When the (010) surface of ScGa2Al3N6 (C2/m) (8.9 Å film) is calculated with PBE0, the calculated band gap Eg is 2.0 eV.
When a (100) film of AlSnN2Br (about 7 Å thick (on the ordered crystal's own axes), with Cl for the outermost Br) is calculated with DFT-PBEsol, the calculated band gap Eg is 0.0 eV.
When ordered InAs0.5P0.5 (P3m1) is calculated with PBEsol0, the calculated band gap Eg is 1.5 eV.
We ran DFT (LDA) on the (110) surface of zinc-blende AlP (F-43m) (5.8 Å film) and found that its calculated band gap Eg is 0.3 eV. When bulk AlP (F-43m) is measured, the band gap is 2.45 eV (300 K, indirect).
We ran DFT-PBEsol on the (10-10) face of InN (15.5 Å slab) and found that its calculated band gap Eg is 0.2 eV. In experiments on bulk InN (P63mc), the band gap is 0.7 eV (photoluminescence).
We ran HSE06@PBE on ZrGeO4 (I-4m2) and found that its calculated band gap Eg is 4.3 eV.
We ran rSCAN on Al2CO (P-6m2) and found that its calculated band gap Eg is 2.5 eV.
When an atomically thin sheet of alpha-Bi2Se3 (layer count 1) is calculated with HSE06@PBE, the calculated band gap Eg is 1.4 eV. Measurements on Bi2Se3 (tetradymite-type layered, R-3m) find an optical gap of 0.63 eV (few layers, film, 3 layers, optical absorption).
We ran DFT-PBE on an atomically thin sheet of BiSbSeTe2 (P21/m) (3-layer) and found that its calculated band gap Eg is 0.4 eV.
We ran PBE+D2 on Ti2Cl3I2Br (Pm) and found that its calculated band gap Eg is 0.0 eV.
We ran PBE+D3(BJ) on Bi2O2Se (I4/mmm) and found that its calculated band gap Eg is 0.4 eV.
We ran HSE06@PBE on an atomically thin sheet of ordered InTe0.5Se0.5 (Cm) (layer count 1) and found that its calculated band gap Eg is 2.1 eV.
We ran RPBE on the (010) surface of NbTaSi2 (Amm2) (4.9 Å film) and found that its calculated band gap Eg is 0.0 eV.
When a sheet of MoSeTe (P63mc) (2 layers) is calculated with HSE06@PBE, the calculated band gap Eg is 1.2 eV.
When a sheet of delta-GaSe (P63mc) (2 layers) is calculated with HSE06@PBE, the calculated band gap Eg is 2.2 eV. In the lab, GaSe (P63mc) shows a band gap of 3.5 eV (film, 1 layer, 77 K, scanning tunnelling spectroscopy).
When a (110) thin film of TiSnS4 (~8 Å thick, indexed on the ordered crystal's axes, outermost S replaced by Se) is calculated with DFT-HSE06, the calculated band gap Eg is 1.3 eV.